In experiments on K3SbS4 (Cmc21), the volume is 29.12 Å³/atom (diffraction). We ran RPBE on K₃SbS₄ (potassium thioantimonate) (Cmc2₁, No. 36) and found that its V/N is 33.7 A^3/atom. When layered lithium cobalt oxide (cell and ions relaxed in r2SCAN+U) is calculated with G₀W₀@r²SCAN, the calculated E_g (direct) is 2.99 eV. Experiment gives Cu2MnIn (Fm-3m) a volume of 15.02 Å³/atom (diffraction). When full-Heusler Cu₂MnIn is calculated with vdW-DF-cx, the V/N is 14.3 A^3/atom. Measurements on Na2S (Fm-3m) find a bulk modulus of 49.4 GPa (antifluorite, isothermal, literature value used as model input). When cubic sodium sulfide (single point on the r2SCAN geometry) is calculated with RPA (remark: on PBEsol's orbitals, and not r²SCAN's), the bulk elastic modulus is 31 GPa. Experimentally, Rb3Sb2Br9 (P-3m1) has an optical gap of 2.48 eV. When Rb₃Sb₂Br₉ (P-3m1, No. 164) (based on the r²SCAN-rVV10 crystal structure) is calculated with LC-ωPBE, the calculated band gap is 6.35 eV. As measured, KCl (Fm-3m) has a highest zone-centre phonon of 145.4 cm⁻¹. We ran rVV10 on rock-salt KCl (Fm-3m) (remark: without LO-TO splitting) and found that its highest-frequency Γ mode without LO–TO splitting is 154 cm⁻¹. We ran r2SCAN on TbB4 (P4/mbm) and found that its stiffness matrix element C33 is 458 GPa, its stiffness matrix element C44 is 118 GPa and its stiffness matrix element C66 is 142 GPa. In experiments on CsIO3 (R3m), a = 6.605 Å. We ran BEEF-vdW on CsIO₃ (cesium iodate) (R3m, No. 160) and found that its cell parameter a is 6.839 Å and its c-axis length is 8.616 Å. We ran r2SCAN on Ba₂ZnV₂O₈ (P2₁/c, No. 14) and found that its calculated band gap is 3.90 eV. As measured, V4O7 (P-1) has a band gap of 0.15 eV. We ran r²SCANh on Magnéli phase tetravanadium heptoxide and found that its calculated E_g (direct) is 1.07 eV. When berthierite (FeSb₂S₄) (Pnma, No. 62) is calculated with r²SCAN0, the Fe spin moment is 3.61 μ_B. In experiments on NdPO4 (P21/c), the bulk modulus is 127 GPa (polycrystal). We ran vdW-DF2 on monazite neodymium phosphate and found that its bulk elastic modulus is 112 GPa. As measured, PbBrF (P4/nmm) has a volume of 22.10 Å³/atom (diffraction). When PbBrF (lead fluorobromide) (P4/nmm, No. 129) is calculated with r²SCAN0, the V/N is 22.3 A^3/atom. When LiNO₃ (lithium nitrate) (R-3c, No. 167) is calculated with PBE, the calculated band gap is 3.05 eV. When CdF2 (Fm-3m) is measured, the bulk modulus is 105.4 GPa (adiabatic). We ran PBEsol on fluorite cadmium fluoride and found that its bulk elastic modulus is 109 GPa. We ran r²SCAN0 on GaCl₃ (gallium trichloride) (C2/m, No. 12) and found that its cell parameter a is 12.357 Å, its b is 6.946 Å, its c-axis length is 7.207 Å and its ∠(a, c) is 126.56 °. In experiments on FeOCl (Pmmn), the band gap is 1.9 eV. When FeOCl (iron oxychloride) (Pmmn, No. 59) is calculated with vdW-DF3-opt2, the calculated band gap is 0.16 eV. When EuZn₂P₂ (P-3m1, No. 164) is calculated with vdW-DF-cx, the V/N is 19.1 A^3/atom. Experimentally, AlSb (F-43m) has a static permittivity of 12.04. We ran BLYP on AlSb (aluminum antimonide) and found that its low-frequency dielectric constant is 13.9. When Mg (P63/mmc) is measured, a = 3.203, c = 5.2 Å (hcp). When hcp magnesium is calculated with rVV10, the cell parameter a is 3.166 Å and the c-axis length is 5.192 Å. In experiments on HgCl2 (Pnma), the formation enthalpy is -230 kJ/mol, or -0.7946 eV/atom (298 K). When HgCl2 (Pnma) is calculated with PBEsol (remark: it relaxed far from the starting structure), the formation energy per atom is -0.66 eV/atom. We ran evGW0 on KInS₂ (C2/c, No. 15) (based on the r²SCAN-rVV10 crystal structure) and found that its calculated E_g (direct) is 4.13 eV. In experiments on FeSi (P213), the bulk modulus is 173 GPa (B20, ultrasonic spectroscopy). When naquite (iron monosilicide) is calculated with OFR2, the bulk elastic modulus is 240 GPa. We ran SCAN on cubic Laves phase yttrium dialuminide and found that its V/N is 20.2 A^3/atom. In experiments on BaGd2ZnO5 (Pnma), the volume is 14.34 Å³/atom (diffraction). We ran BLYP on BaGd2ZnO5 (Pnma) and found that its V/N is 15.2 A^3/atom. Experiment gives AgGaTe2 (I-42d) a volume of 29.51 Å³/atom (diffraction). We ran rev-vdW-DF2 on AgGaTe₂ (silver gallium telluride) (I-42d, No. 122) and found that its V/N is 30.9 A^3/atom. Experiment gives EuMnO3 (Pnma) a volume of 11.67 Å³/atom (diffraction). When EuMnO₃ (europium manganite) (Pnma, No. 62) is calculated with HSE06+D3, the V/N is 11.4 A^3/atom. When spinel cadmium chromite (Fd-3m, No. 227) is calculated with PBEsol, the low-frequency dielectric constant is 11.9. Experiment gives BaSO4 (Pnma) a shear modulus of 22.8 GPa (barite), a Young's modulus of 57.8 GPa (barite, polycrystal, natural massive barite) and a Poisson's ratio of 0.33 (barite, isotropic polycrystal average). We ran vdW-DF-cx on BaSO4 (Pnma) and found that its effective isotropic shear modulus μ is 20.2 GPa, its polycrystalline Young's modulus E is 54.2 GPa, its isotropic Poisson ratio ν is 0.344, its stiffness matrix element C11 is 96.7 GPa, its stiffness matrix element C12 is 51.5 GPa and its stiffness matrix element C13 is 34.6 GPa. Experiment gives Ba2V2Te2O11 (P21/m) a volume of 16.18 Å³/atom (293 K, diffraction). When Ba₂V₂Te₂O₁₁ (P2₁/m, No. 11) is calculated with r2SCAN, the V/N is 16.3 A^3/atom. In experiments on NH6AsO4 (I-42d), a = 7.72, c = 7.76 Å (H2_2 (KH2PO4 type)). We ran rev-vdW-DF2 on NH6AsO4 (I-42d) and found that its cell parameter a is 7.618 Å and its c-axis length is 7.817 Å. When YAuGe (P63mc) is measured, the volume is 20.52 Å³/atom (diffraction). We ran LDA on YAuGe (P63mc) and found that its V/N is 19.7 A^3/atom.